Computed values

[PBEsol] Mn4AuSn5 (space group P4/mmm): magnetization M = 1.07 μ_B/atom
[optB88-vdW] L10 PtFe (space group P4/mmm, No. 123), +0.8% isotropic strain within the (001) plane (remark: not the ground state): magnetization M = 0.00 μ_B/atom [expt.: unstrained PtFe (P4/mmm): net moment 1.7 μB/atom]
[HSE06] Sr4Co5Pd3Sn2Ge6 (space group Fmm2) (remark: doubtful): magnetization M = 0.45 μ_B/atom
[HSE06] CrAl4 (space group I4/m, No. 87): magnetization M = 0.13 μ_B/atom